Calculated properties

Compound	Symmetry	System	Method	Remark	Bulk modulus [GPa]	observed
rock-salt hafnium(III) nitride	-	-	PBE	-	269	bulk modulus 260 GPa
Co3Ni4Cu	P2/m, no. 10	-	SevenNet-0 (machine-learned potential)	-	188	-
Mg2Hg6SeSTe6	R3m, no. 160	-	PET-OMat-S (machine-learned potential)	-	34	-
Ca6PBiCl6	P4/mmm, no. 123	-	PBE	-	34	-
nickel disilicide	Fm-3m, no. 225	-	PBE	-	139	-
NdMo6Te8	R-3, no. 148	-	PET-OMat-S (machine-learned potential)	-	57	-
Ni3Pd3Sn2	Pmm2, no. 25	-	PET-OMat-S (machine-learned potential)	-	152	-
Sr2Y2CP2	P-6m2, no. 187	-	PBEsol	-	58	-
TiNbCo4	F-43m, no. 216	-	MACE-MPA-0 (machine-learned potential)	-	203	-
Ge3Si7	Cm	-	Tersoff (force field)	-	91	-
Y2ScGaN4	R-3m, no. 166	-	PET-OMAD-S (machine-learned potential)	-	180	-
hexagonal diamond (carbon)	-	-	PBEsol	-	454	C (diamond, Fd-3m): bulk modulus 443 GPa
scandium(III) nitride	F-43m, no. 216	cell parameters taken from InN	optB86b-vdW	-	100	ScN (Fm-3m): bulk modulus 221 GPa (powder, synchrotron XRD in a diamond anvil cell to 53.9 GPa)
In2BAlSbAs3	Cm	-	MACE-MPA-0 (machine-learned potential)	-	54	-
Sr2BiNbO6	Amm2, no. 38	-	PBEsol	-	40	-
Al3As2Sb	P3m1	-	SevenNet-l3i5 (machine-learned potential)	-	58	-
GeSi3C3Sn	P3m1, no. 156	-	MACE-MPA-0 (machine-learned potential)	doubtful: it relaxed to a cell whose proportions differ from the given one's by over 8%	117	-
trigonal tellurium	P3121, no. 152	-	PBE+D3	-	31	bulk modulus 19 GPa
Mo	Im-3m	-	EAM (force field)	-	261	bulk modulus 261 GPa (293 K)
NbTiCN	P3m1, no. 156	-	MACE-MPA-0 (machine-learned potential)	-	291	-
CrZrCN	P4/mmm, no. 123	-	MACE-MPA-0 (machine-learned potential)	-	222	-
LiAsSe2	R-3m	-	PBE	-	44	-
PdCuSn2	P-3m1, no. 164	-	SevenNet-0 (machine-learned potential)	-	90	-
In4SbP3	P-43m, no. 215	-	GFN1-xTB (tight binding)	-	62	-
TaNbCo6	P4/mmm, no. 123	-	MACE-MPA-0 (machine-learned potential)	-	238	-
Al2O3	Fdd2	-	PBE	-	192	Al2O3 (phase not stated): bulk modulus 255.07 GPa (298 K, adiabatic)
Ga4AlAs2Sb3	R3m, no. 160	-	PET-MAD-S 1.6 (machine-learned potential)	-	55	-
InAl2As3	P3m1	-	r2SCAN	-	69	-
Ru3Ga	I4/mmm	-	PET-OMat-S (machine-learned potential)	-	235	-
stannous selenide	P63/mmc, no. 194	-	r²SCAN+rVV10	-	52	SnSe (alpha-SnSe, GeS type, orthorhombic Pnma): bulk modulus 31.1 GPa (synchrotron powder XRD in DAC)
AgCuAl	C2/m	-	PET-OMAD-S (machine-learned potential)	-	117	-
InGa3Al2N6	Cm, no. 8	-	MACE-MPA-0 (machine-learned potential)	-	163	-